Formula  Space group  System  Functional  Result  measured
alpha-strontium metasilicate  C2/c  +1.2% uniaxial deformation along [010]  HSE06  theoretical smallest direct gap 6.457 eV  -
rhombohedral In2Ga5P5Sb2  R3m  -  HSE06  theoretical smallest direct gap 0.358 eV  -
rhombohedral ScSiO  R-3m  with the lattice vectors of YSiO  GW (G0W0@r²SCAN)  theoretical smallest direct gap 1.407 eV; median energy of the optical transitions 3.838 eV  -
moschelite (mercury(I) iodide)  -  at p = 0.5 GPa  LDA  theoretical smallest direct gap 1.791 eV  -
hexagonal LuVN2  P63/mmc  -  HSE06  theoretical smallest direct gap 0.875 eV  -
CsRb2I3Br6  C2/m  -  HSE06  theoretical smallest direct gap 3.017 eV  -
Ba2AuP  R3m  -  r²SCAN+D4  theoretical smallest direct gap 1.035 eV  -
enargite-type copper selenophosphate  -  -  HSE06  theoretical smallest direct gap 1.131 eV  optical gap 1.4 eV (at room temperature, by diffuse reflectance, on a powder)